Calculations on a neutral scandium-on-indium antisite defect (Sc(In)) in ordered Sc0.5In0.25Al0.25N (#166) (32-atom supercell, elemental reference states) with SevenNet-l3i5+D3(BJ) (machine-learned potential) yield an E_form of -4.72 eV.

With r2SCAN meta-GGA, we obtain for the (0001) face of Bi3Pt2Sb (#148) (7.9 Å thick) a γ_surf of 0.66 J m⁻².

With GGA-PBEsol, we obtain for the (110) face of sphalerite TeZn (4.3 Å thick) a γ_surf of 0.29 J m⁻². Experiment gives the (110) surface of TeZn (F-43m) a surface energy of 0.56 J/m² ((110) face, fracture energy, fracture experiments).

Calculations on CN2V2Zr (#156) with r2SCAN meta-GGA yield an atomic volume of 9.9 Å³ per atom.

Calculations on a titanium-for-antimony substitution (Ti(Sb)) in Na3S3SbSe (#160) (site fraction 1/4) with PW91 yield a calculated largest energy gap near the Fermi level of 1.675 eV and a calculated energy of the lowest unoccupied state relative to the highest occupied state of 0.000 eV.

Calculations on GeSiO4 (C2221) with GGA-PBE yield a lattice constant a of 7.180 Å, a unit-cell parameter b of 7.189 Å, a cell length c of 7.114 Å, a density of 2.979 g/cm3, an average distance from each atom to its closest neighbor of 1.655 Å and a shortest interatomic distance of 1.635 Å.

With HSE06@PBE, we obtain for a freestanding sheet of SSeSnZn (#160) (number of layers: 2) (remark: doubtful) an electron affinity χ of 3.76 eV.

Calculations on ordered W0.5Mo0.5N (#58) with PBE+rVV10L (remark: doubtful: it includes the strain energy of another functional's geometry) yield an E_form of -0.41 eV per atom.

With GGA-PBEsol, we obtain for BaS2Sn (#14) an atomic volume of 28.0 Å³ per atom. Experiment gives BaS2Sn (P21/c) a volume of 28.57 Å³/atom (diffraction).

With GGA-PBEsol, we obtain for Bi2Ni3Sn2 (#12) a lattice constant a of 12.48 Å, a unit-cell parameter b of 4.086 Å, a cell length c of 5.354 Å, a density of 10.39 g/cm3, an average distance from each atom to its closest neighbor of 2.611 Å and a ∠(a, c) of the conventional cell of 103.2 deg.

With GGA-PBE, we obtain for a (0001) surface slab of N4Si3 (thickness ≈ 7 Å, Sb substituted for the outermost N) an average distance from each atom to its closest neighbor of 1.805 Å, a separation of the outermost nuclei along the surface normal of 8.659 Å and a substituent–host nearest-neighbor distance in the film of 2.941 Å.

Calculations on ordered In0.5Ga0.5As (#156) with GGA-PBEsol yield a lattice constant a of 4.140 Å, a cell length c of 6.845 Å, a density of 5.465 g/cm3, an average distance from each atom to its closest neighbor of 2.502 Å and a shortest interatomic distance of 2.455 Å.

Calculations on a (010) surface slab of MoNbW (with a thickness of about 9 Å, orientation given in the ordered crystal's own axes) with r2SCAN+rVV10 yield a work function of 4.68 eV.

Calculations on CdO4SnZn (#51) with GGA-PBE yield a calculated largest energy gap near the Fermi level of 0.381 eV and a calculated energy of the lowest unoccupied state relative to the highest occupied state of 0.381 eV.

With GGA-PBE, we obtain for the (100) face of Mg5O6Zn (#12) (12.7 Å thick) (remark: doubtful: it includes the strain energy of another functional's geometry) a γ_surf of 0.95 J m⁻².

With PBE+D3, we obtain for the (11-20) face of CGeSiSn (#160) (7.5 Å thick) a calculated band-gap energy of 0.15 eV.